{"compound": "Ge2Si2C", "space_group": "Cm", "system": "Al_Ge (next to 4 Ge), 1 in 12", "method": "PBE", "lattice constant a [Å]": 6.270, "lattice constant b [Å]": 3.622, "lattice constant c [Å]": 15.56, "mean distance from the doped site to its 4 nearest neighbours [Å]": 2.398, "change in volume per atom [%]": -0.531}
{"compound": "hcp Ag", "space_group": "P63/mmc", "system": "In substituting for Ag, 6.25% In", "method": "PBE", "lattice constant a [Å]": 2.942, "lattice constant c [Å]": 4.833, "mean distance from the doped site to its 12 nearest neighbours [Å]": 2.967, "change in volume per atom [%]": 1.294}
{"compound": "ordered Cd0.5Zn0.5Te", "space_group": "R3m", "system": "Ga_Cd, 1 in 7", "method": "PBE", "lattice constant a [Å]": 4.503, "lattice constant c [Å]": 22.38, "mean distance from the doped site to its 4 nearest neighbours [Å]": 2.755, "change in volume per atom [%]": -0.107}
{"compound": "half-Heusler TiPtGe", "space_group": "F-43m", "method": "PBEsol", "lattice constant a [Å]": 5.920, "density [g/cm³]": 10.10, "mean distance to the nearest neighbour [Å]": 2.563, "shortest distance between two atoms [Å]": 2.563, "expt.": "a = 5.935 Å (powder, diffraction)"}
{"compound": "LiAsF6", "space_group": "R-3", "system": "P substituting for As, 1 in 4", "method": "PBE", "lattice constant a [Å]": 5.174, "lattice constant c [Å]": 13.18, "mean distance from the doped site to its 6 nearest neighbours [Å]": 1.635, "change in volume per atom [%]": -1.808}
{"compound": "LaCuOTe (lanthanum copper oxytelluride)", "space_group": "P4/nmm", "system": "As_Te, 1 in 8", "method": "r2SCAN", "lattice constant a [Å]": 4.161, "lattice constant c [Å]": 9.319, "mean distance from the doped site to its 4 nearest neighbours [Å]": 2.421, "change in volume per atom [%]": -1.331}
{"compound": "Sr2HfSnO6", "space_group": "I4/m", "system": "Al_Sn, 1 in 4", "method": "PBEsol", "lattice constant a [Å]": 5.677, "lattice constant c [Å]": 8.147, "mean distance from the doped site to its 6 nearest neighbours [Å]": 1.954, "change in volume per atom [%]": -1.752}
{"compound": "CdHgSTe", "space_group": "R3m", "system": "Se_S, 1 in 7", "method": "PBEsol", "lattice constant a [Å]": 4.386, "lattice constant c [Å]": 21.56, "mean distance from the doped site to its 4 nearest neighbours [Å]": 2.692, "change in volume per atom [%]": 0.866}
{"compound": "Si4GeC3", "space_group": "P-43m", "system": "Al_Si, 1 in 16", "method": "PBEsol", "lattice constant a [Å]": 4.663, "mean distance from the doped site to its 4 nearest neighbours [Å]": 2.130, "change in volume per atom [%]": 0.543}
{"compound": "Au2In3Sb", "space_group": "R3m", "system": "Zn_Au (next to 5 In and 3 Sb), 1 in 8", "method": "PBEsol", "lattice constant a [Å]": 4.633, "lattice constant c [Å]": 23.12, "mean distance from the doped site to its 8 nearest neighbours [Å]": 2.864, "change in volume per atom [%]": -0.155}
{"compound": "MgPb", "space_group": "P4/mmm", "method": "PBE", "lattice constant a [Å]": 3.695, "lattice constant c [Å]": 3.872, "density [g/cm³]": 7.272, "mean distance to the nearest neighbour [Å]": 3.252, "shortest distance between two atoms [Å]": 3.252}
{"compound": "BaSrTi2O6 (BST50)", "space_group": "P4mm", "method": "PBE", "lattice constant a [Å]": 3.957, "lattice constant c [Å]": 8.176}
{"compound": "ordered Sn0.375Si0.125Ge0.5", "space_group": "P3m1", "system": "Al_Si, 1 in 4", "method": "PBE", "lattice constant a [Å]": 4.290, "lattice constant c [Å]": 14.11, "mean distance from the doped site to its 4 nearest neighbours [Å]": 2.599, "change in volume per atom [%]": 0.602}
{"compound": "1T-platinum diselenide", "space_group": "P-3m1", "method": "PBE+D3(BJ)", "lattice constant a [Å]": 3.772, "lattice constant c [Å]": 4.818, "expt.": "a = 3.728, c = 5.081 Å (1T)"}
{"compound": "Ti2AlC MAX phase", "space_group": "P63/mmc", "method": "PBEsol", "lattice constant a [Å]": 3.039, "lattice constant c [Å]": 13.64, "expt.": "a = 3.06, c = 13.647 Å (powder XRD)"}
{"compound": "ordered In0.25Ga0.75As", "space_group": "Cm", "method": "PBE", "lattice constant a [Å]": 7.169, "lattice constant b [Å]": 4.148, "lattice constant c [Å]": 13.78, "density [g/cm³]": 5.133, "mean distance to the nearest neighbour [Å]": 2.507, "mean distance from In to its 4 nearest neighbours [Å]": 2.621}
{"compound": "NbTi3O8", "space_group": "Cmmm", "method": "r2SCAN", "lattice constant a [Å]": 6.570, "lattice constant b [Å]": 6.618, "lattice constant c [Å]": 5.974}
{"compound": "WMoO4", "space_group": "P-6m2", "method": "PBE+D3(BJ)", "lattice constant a [Å]": 2.817, "lattice constant c [Å]": 10.00}
{"compound": "ordered Sn0.3Ge0.7", "space_group": "Cm", "method": "PBE", "lattice constant a [Å]": 14.10, "lattice constant b [Å]": 4.250, "lattice constant c [Å]": 10.49, "β of the conventional cell [°]": 119.2}
{"compound": "TiIrSi2", "space_group": "Pmc21", "method": "PBEsol", "lattice constant a [Å]": 3.825, "lattice constant b [Å]": 4.647, "lattice constant c [Å]": 6.286, "density [g/cm³]": 8.805, "mean distance to the nearest neighbour [Å]": 2.395, "shortest distance between two atoms [Å]": 2.390}
{"compound": "KInSn", "space_group": "F-43m", "system": "Ge_In, 1 in 8", "method": "PBEsol", "lattice constant a [Å]": 7.265, "mean distance from the doped site to its 4 nearest neighbours [Å]": 3.123, "change in volume per atom [%]": -0.070}
{"compound": "Zr2Pt2GeSi", "space_group": "R3m", "system": "Ag_Pt (next to 1 Ge, 3 Si and 4 Zr), 1 in 8", "method": "PBE", "lattice constant a [Å]": 4.371, "lattice constant c [Å]": 21.39, "mean distance from the doped site to its 8 nearest neighbours [Å]": 2.705, "change in volume per atom [%]": 0.646}
{"compound": "PtNiSi2", "space_group": "Pmn21", "method": "PBEsol", "lattice constant a [Å]": 3.499, "lattice constant b [Å]": 5.341, "lattice constant c [Å]": 5.755, "density [g/cm³]": 9.572, "mean distance to the nearest neighbour [Å]": 2.345, "shortest distance between two atoms [Å]": 2.341}
{"compound": "TiGeSi", "space_group": "Fdd2", "method": "PBEsol", "lattice constant a [Å]": 4.876, "lattice constant b [Å]": 8.616, "lattice constant c [Å]": 8.356, "density [g/cm³]": 5.622, "mean distance to the nearest neighbour [Å]": 2.568, "shortest distance between two atoms [Å]": 2.568}